{"compound": "K3MnH6", "space_group": "Fm-3m, No. 225", "method": "DFT (r2SCAN)", "distance to the next valence band of its spin [eV]": 1.35}
{"compound": "CaYON", "space_group": "P4/mmm, No. 123", "method": "DFT (r2SCAN)", "mean electron effective mass [electron masses]": 0.29}
{"compound": "CdRhTeO6", "space_group": "P-31c", "method": "DFT (r2SCAN)", "volume [Å³ per atom]": 12.4}
{"compound": "TlAgMnBr6", "space_group": "P312, No. 149", "method": "r2SCAN+U+rVV10", "quadrupole coupling size (Mn) [MHz]": 3.79, "highest NQR line (Mn) [MHz]": 1.14, "field gradient Vzz (Br) [×10²¹ V/m²]": 31.6, "field gradient's asymmetry (Br)": 0.72, "quadrupole coupling size (Br) [MHz]": 236, "highest NQR line (Br) [MHz]": 128}
{"compound": "Ba2PtAuN", "space_group": "P4/mmm, No. 123", "method": "r2SCAN+rVV10", "reflectance (450 nm) [%]": 29, "reflectance (550 nm) [%]": 35, "reflectance (633 nm) [%]": 42, "reflectance (650 nm) [%]": 43}
{"compound": "CsCl-type LuIr", "method": "DFT (r2SCAN)", "states at Fermi level with spin-orbit coupling [per eV per atom]": 0.28, "cohesive energy with spin-orbit coupling [eV/atom]": 6.29}
{"compound": "C14H8MnN8", "space_group": "C2/c, No. 15", "method": "r2SCAN+rVV10", "net magnetic moment [μB per atom]": 0.00}
{"compound": "RbPbPS4", "space_group": "P212121", "method": "hybrid DFT (HSE06)", "computed least direct gap [eV]": 3.32, "computed band gap with spin-orbit coupling [eV]": 2.87, "computed least direct gap with spin-orbit coupling [eV]": 2.98}
{"compound": "ScRh5In4", "space_group": "P4/mmm", "method": "DFT (r2SCAN)", "mean interband ε2 from 800 to 2500 nm": 29}
{"compound": "UTiI6", "space_group": "C2/m", "method": "r2SCAN+U+rVV10", "electron mass (at 10° from the normal to the ab plane) [m_e]": 0.88, "electron mass (at 10° from a) [m_e]": 6.2}
{"compound": "Ca3Pt3Al8", "space_group": "C2/m, No. 12", "method": "DFT (r2SCAN)", "permittivity at 633 nm (ε1)": -3.9, "permittivity at 633 nm (ε2)": 22}
{"compound": "LaYC", "space_group": "P3m1, No. 156", "method": "r2SCAN+rVV10", "states at the Fermi level [per eV per atom]": 0.69}
{"compound": "Rh2AuZn9", "space_group": "P4/mmm", "method": "DFT (r2SCAN)", "resistivity times mean free path along worst axis [×10⁻¹⁶ Ω m²]": 20.8}
{"compound": "VP2O7", "space_group": "P-1, No. 2", "method": "r2SCAN+U shifted to the HSE06 gap", "onset of direct absorption at 1 per μm [eV]": 2.79, "computed onset above band gap [eV]": 0.08, "onset of direct absorption at 10 per μm [eV]": 3.00, "direct absorption at 589 nm [per μm]": 0.00, "efficiency of an ideal solar cell 0.5 μm thick by direct absorption [%]": 6.1}
{"compound": "YMnB", "space_group": "P4/nmm, No. 129", "method": "r2SCAN+rVV10", "volume [Å³ per atom]": 16.6}
{"compound": "C18H18ClFeN", "space_group": "P-1, No. 2", "method": "r2SCAN+rVV10", "mean Bader basin volume (N) [Å³]": 10.7, "mean Bader basin volume (H) [Å³]": 6.3, "mean Bader basin volume (Fe) [Å³]": 10.2, "mean Bader basin volume (C) [Å³]": 10.2, "mean Bader basin volume (Cl) [Å³]": 29.4}
{"compound": "SrSn2Se3", "space_group": "Pmc21", "method": "r2SCAN+rVV10", "nearest neighbours (Sn–Se) [Å]": 2.70, "nearest neighbours (Sr–Se) [Å]": 3.13}
{"compound": "CaLaTi2O6", "space_group": "Pc, No. 7", "method": "r2SCAN+U", "mean Bader charge (Ca) [e]": 1.61, "mean Bader charge (La) [e]": 2.13, "mean Bader charge (Ti) [e]": 2.21, "mean Bader charge (O) [e]": -1.36}
{"compound": "DyTmO2(OH)2", "space_group": "Pm, No. 6", "method": "DFT (r2SCAN)", "remark": "4f levels left out", "computed least direct gap [eV]": 4.75}
{"compound": "La2PtCu3", "space_group": "Fmmm", "method": "DFT (r2SCAN)", "width of hyperbolic range [eV]": 0.00, "mean interband ε2 from 800 to 2500 nm": 36}
{"compound": "Cu3GeTe4", "space_group": "I-42m", "method": "r2SCAN+rVV10", "volume [Å³ per atom]": 25.8}
{"compound": "Na2PbNpCl8", "space_group": "P2/m, No. 10", "method": "r2SCAN+rVV10", "site moments (Np) [μB]": 2.86}
{"compound": "V3CrIr4", "space_group": "Cmmm", "method": "DFT (r2SCAN)", "magnetisation [T]": 0.023, "spin polarisation at Fermi level [%]": 12}
{"compound": "Nb3GaN", "space_group": "Cmcm, No. 63", "method": "DFT (r2SCAN)", "plasma frequency [eV]": 3.75, "rms Fermi velocity [×10⁵ m/s]": 4.19, "resistivity times mean free path [×10⁻¹⁶ Ω m²]": 15.9, "lowest plasma frequency [eV]": 3.10, "highest plasma frequency [eV]": 4.74, "resistivity times mean free path along best axis [×10⁻¹⁶ Ω m²]": 10.5}
{"compound": "NaNiPdO4", "space_group": "Imma, No. 74", "method": "r2SCAN+U", "computed band gap [eV]": 0.35}
{"compound": "HoPdTl", "space_group": "P-62m, No. 189", "method": "DFT (r2SCAN)", "volume [Å³ per atom]": 21.7, "observed": "volume = 21.38 Å³/atom (diffraction)"}
{"compound": "Nb4VSn2", "space_group": "R-3m", "method": "DFT (r2SCAN)", "plasma frequency [eV]": 2.68, "rms Fermi velocity [×10⁵ m/s]": 3.04, "resistivity times mean free path [×10⁻¹⁶ Ω m²]": 22.4, "lowest plasma frequency [eV]": 2.38, "highest plasma frequency [eV]": 2.82, "resistivity times mean free path along best axis [×10⁻¹⁶ Ω m²]": 19.6}
{"compound": "Ba2SrFe2O6", "space_group": "I4/mmm", "method": "r2SCAN+U", "gap slope with pressure [meV/GPa]": -3.6, "computed gap slope with log volume [eV]": 0.39, "computed least direct gap slope with log volume [eV]": -1.66, "log moment slope with log volume": 0.12, "hydrostatic bulk modulus [GPa]": 108}
{"compound": "Pt2AsO6", "space_group": "P4_2/mnm, No. 136", "method": "DFT (r2SCAN)", "electrons per atom (filled shells, Pt 5d)": 7.6, "band centre from the Fermi level (filled shells, Pt 5d) [eV]": -4.69, "electrons per atom (filled shells, As 4s)": 1.0, "band centre from the Fermi level (filled shells, As 4s) [eV]": -10.69, "electrons per atom (filled shells, As 4p)": 1.2, "band centre from the Fermi level (filled shells, As 4p) [eV]": -7.82}
{"compound": "Hf6RuIn2", "space_group": "P-62m, No. 189", "method": "DFT (r2SCAN)", "nearest neighbours (Hf–Ru) [Å]": 2.65, "nearest neighbours (Hf–In) [Å]": 3.03}
{"compound": "MgPdPt3", "space_group": "P2_1/m, No. 11", "method": "DFT (r2SCAN)", "absorption of a small sphere in water (400 to 700 nm) [μm²/μm³]": 12, "absorption of a small sphere in water (700 to 1350 nm) [μm²/μm³]": 3.4}
{"compound": "NaCdIn2(PO4)3", "space_group": "C2/c, No. 15", "method": "DFT (r2SCAN)", "electron mass (at 5° from c) [m_e]": 0.42, "electron mass (along b) [m_e]": 0.44, "electron mass (at 5° from the normal to the bc plane) [m_e]": 0.51}